TiGeSiO₆ [P2], -2% uniaxial strain along [010]; rigid-ion Morse (force field); volume: 16.6 Å³/atom
V3O4 [Fd-3m]; PBE (remark: not the ground state); spin polarisation near the Fermi level: 30.16 %; largest spin moment on one atom: 1.477 μB
KYAlTaO₆ [P4mm]; PBE; energy of formation: -2.90 eV/atom
GaAlNP [P3m1], +2% biaxial strain in the (0001) plane, other dimensions held; LDA; calculated band gap: 0.00 eV
titanium mononitride (TiN); LDA; bulk modulus: 319 GPa; vs experiment: bulk modulus 282 GPa (powder, radial X-ray diffraction in a diamond-anvil cell at 54.7 degrees)
CuAu-type copper indium telluride; revPBE; lowest optical phonon at the zone centre (negative if imaginary): 46.80 cm⁻¹
NaLiAl₂O₄ [C2/m]; r2SCAN (remark: doubtful: it includes the strain energy of another functional's geometry); energy of formation: -2.91 eV/atom
HfZrCoP [Pm]; MACE-MPA-0 (machine-learned potential); energy of formation: -0.94 eV/atom
Ge2SSe, sheet, +2% uniaxial strain in its plane, at right angles to a shortest lattice vector, other dimensions held; LDA; energy relative to the unstrained cell: 1.264 meV/atom; uniaxial stress, positive in tension: 0.625 N/m
W2TiVO8 [Pmmm], +1.8% shear strain between [010] and [001]; r2SCAN; density of states within about 0.4 eV of the Fermi level: 0.623 states/eV per atom; energy relative to the unstrained cell: 4.871 meV/atom
fluorite-type nickel disilicide, +0.75% biaxial strain in the (001) plane; LDA (remark: without LO-TO splitting); top optical phonon: 347 cm-1
NbWAs₂P₂ [Cm]; PET-OMat-S (machine-learned potential); volume: 16.9 Å³/atom
GaBP₂ [R3m], -4.5% biaxial strain in the (0001) plane; PET-OMat-S+D3(BJ) (machine-learned potential) (remark: without LO-TO splitting); top optical phonon: 726 cm-1
TiSnS₄ [P3m1]; PET-OMAD-S+D3(BJ) (machine-learned potential); energy of formation: -0.99 eV/atom
Li₂PNO₂ [Cmc2₁], +2% biaxial strain in the (010) plane; SevenNet-0 (machine-learned potential); energy relative to the unstrained cell: 4.270 meV/atom; mean in-plane stress, positive in tension: 3.387 GPa
wurtzite cadmium(II) oxide; PBEsol; shear modulus (Hill average): 16.22 GPa; Young's modulus (Hill average): 46.24 GPa; elastic constant C11: 137.1 GPa; elastic constant C12: 105.3 GPa; elastic constant C13: 90.76 GPa; elastic constant C33: 103.7 GPa
TaHg3 [Pm-3m]; r2SCAN; volume: 20.0 Å³/atom
ordered WS₁.₅Se₀.₅ [P3̄m1], -1.2% biaxial strain in the (0001) plane; GFN1-xTB (tight binding) (remark: without LO-TO splitting); top optical phonon: 455 cm-1
In2GaNAs2 [Cm]; PET-OMat-S (machine-learned potential); bulk modulus: 68 GPa
SrCaVO₄ [I4mm], +3% shear strain between [110] and [001]; LDA; calculated band gap: 0.00 eV
Ti4V3MoN4 [Pmm2], +3% biaxial strain in the (010) plane; PET-MAD-S 1.6 (machine-learned potential); volume: 12.3 Å³/atom
HfZrO4 [P21], +1.6% biaxial strain in the (100) plane; PBE; hole mass (harmonic mean over directions): 3.528 m_e; energy relative to the unstrained cell: 6.637 meV/atom; mean in-plane stress, positive in tension: 5.757 GPa
K₂Li₂AsBr [R3m]; r2SCAN (remark: doubtful: it includes the strain energy of another functional's geometry); energy of formation: -0.89 eV/atom
SeMoO₆ [P4/mmm], at 7.5 GPa; PBEsol; lattice constant a: 3.684 Å; lattice constant c: 7.268 Å; density: 4.561 g/cm³; mean distance to the nearest neighbour: 1.814 Å
In₃N₂As [P3m1]; LDA; volume: 18.5 Å³/atom
B1 silver(I) bromide; optB88-vdW; hole mass (harmonic mean over directions): 0.586 m_e; shear modulus (Hill average): 7.59 GPa; Young's modulus (Hill average): 21.48 GPa; elastic constant C11: 68.74 GPa; elastic constant C12: 28.19 GPa; vs experiment: hole mass 1.71 m_e (single crystal, polaron mass; one of two values from band anisotropy, cyclotron resonance), shear modulus 8.89 GPa (rock salt, 298 K, Hill average of single-crystal constants, ultrasonic pulse), Young's modulus 24.7 GPa, C11 56.3 GPa (rock-salt, single crystal, 300 K), C12 32.8 GPa (rock salt, single crystal)
LuWAs₃ [R3̄c], at 4 GPa; PBEsol; volume: 19.9 Å³/atom
PbBi₂TiO₆ [Pmm2]; TPSS (remark: doubtful: it includes the strain energy of another functional's geometry); energy of formation: -1.65 eV/atom
Ti₈Ge₇C [F4̄3m]; PET-OMat-S (machine-learned potential) (remark: without LO-TO splitting); top optical phonon: 578 cm-1
WMoO4 [Cm], at 4 GPa; rev-vdW-DF2; volume: 10.8 Å³/atom
LiMg₁₄Sn [Amm2]; revPBE (remark: doubtful: it includes the strain energy of another functional's geometry); energy of formation: -0.03 eV/atom
10H-zinc sulphide [P6₃mc], +2.4% uniaxial strain along [0001]; PBEsol; calculated smallest direct gap: 1.770 eV; vs experiment: unstrained ZnS (cubic, F-43m): band gap 3.8 eV (single crystal)